Computed values

We ran r²SCAN+SOC on the (110) surface of V2Mo [I4/mmm] (6.4 Å film) and found that its density of states within about 0.2 eV of the Fermi level is 1.222 states/eV per atom.

When Ba2LaRhO6 [#225] is calculated with r2SCAN, the volume is 16 Å³ per atom.

We ran r2SCAN on the (10-10) surface of Mo2CrRuN4 [P-3m1] (9.7 Å film) and found that its calculated band gap is 0.0 eV.

When ZrNb4TaGe4 [#83] is calculated with SevenNet-l3i5 (machine-learned potential), the shear modulus (Hill average) is 66.55 GPa, the Young's modulus (Hill average) is 174.7 GPa, the elastic constant C11 is 229.1 GPa, the elastic constant C12 is 109.7 GPa, the elastic constant C13 is 125.2 GPa and the elastic constant C33 is 222.8 GPa.

When a (10-10) film of Pt3GeBi5 (about 11 Å thick (on the ordered crystal's own axes), with Sb for the outermost Bi) is calculated with PBEsol (remark: doubtful), the density of states within about 0.2 eV of the Fermi level is 0.613 states/eV per atom.

When Ba6Zn6Ge3Sn2Si [#189] is calculated with AM05, the density of states within about 0.4 eV of the Fermi level is 0.406 states/eV per atom.

When a neutral H interstitial in Ti3VGe4Si4 [C2] (36-atom cell) is calculated with r2SCAN, the largest shift of a host atom is 0.151 Å.

We ran r2SCAN on Sc5MoN6 [#12] and found that its lattice constant a is 5.443 Å, its lattice constant b is 9.416 Å, its lattice constant c is 5.447 Å, its density is 5.112 g/cm³, its mean distance to the nearest neighbour is 2.199 Å and its β of the conventional cell is 109.6 °.

We ran HSE06 on a (100)-oriented CoCuAl surface [#11] (11.5-Å-thick slab) and found that its work function is 4.5 eV.

We ran PBEsol on the neutral point defect Y_i in Y8As3Te4Se [#166] (32-atom supercell, referenced to the pure elements) and found that its formation energy is 4.5 eV.

We ran HISS on a (100)-oriented Ti4Mo surface [#87] (10.7-Å-thick slab) and found that its work function is 3.7 eV.

We ran r2SCAN on In2Ga2N3As [#160] and found that its lattice constant a is 3.555 Å and its lattice constant c is 35.25 Å.

When a (100)-oriented Hf2Co2In surface [#127] (3.5-Å-thick slab) is calculated with r²SCAN+rVV10, the surface energy is 2.2 J/m².

We ran HSE06 on Mg2WTeO8 [#3] and found that its volume is 11 Å³ per atom.

We ran PBEsol on BaPbAlBiO6 [#216] and found that its highest zone-centre vibration of the computed cell is 695.7 cm⁻¹.

We ran PBEsol on a (100)-oriented Hf2WSi2 surface [#127] (16.5-Å-thick slab) and found that its work function is 4.2 eV.

We ran rVV10 on a neutral O interstitial in WOI3 [P42/mnm] (40-atom cell) and found that its density of states within about 0.4 eV of the Fermi level is 0.604 states/eV per atom.

When TeSe [#19] is calculated with PBEsol, the volume is 28 Å³ per atom.

When W substituting for Mo (next to 1 Mo and 7 Ta) in Ta4Mo3 [R3m] (1 in 12) is calculated with r2SCAN, the density of states within about 0.4 eV of the Fermi level is 0.816 states/eV per atom.

We ran HISS on the point defect Mo_Mg in huanzalaite (magnesium wolframate) (substituted fraction x = 1/4) and found that its calculated widest gap near the Fermi level is 2.130 eV, its calculated gap between filled and empty levels is 1.647 eV and its net spin moment of the cell is 4 μB. When MgWO4 (P2/c) is measured, the optical gap is 4.17 eV (at an unstated temperature, by ultraviolet–visible spectroscopy, on a sample made by solid-state reaction).

When the point defect Sn_Ga in YRhInGa4 [#123] (substituted fraction x = 1/16) is calculated with r2SCAN, the substitution energy is 0.5 eV.

We ran r2SCAN on a (11-20)-oriented BaBi2O6 surface [#162] (5.6-Å-thick slab) and found that its ionization potential is 7.4 eV.

When a (311)-oriented dipalladium silicide surface [#225] (11.9-Å-thick slab) is calculated with HSE06, the work function is 4.5 eV. As measured, Pd2Si (P-62m) has a work function of 5.1 eV.

We ran r²SCAN+rVV10 on ZrCo3Si2 [#191] and found that its density of states within about 0.4 eV of the Fermi level is 0.557 states/eV per atom.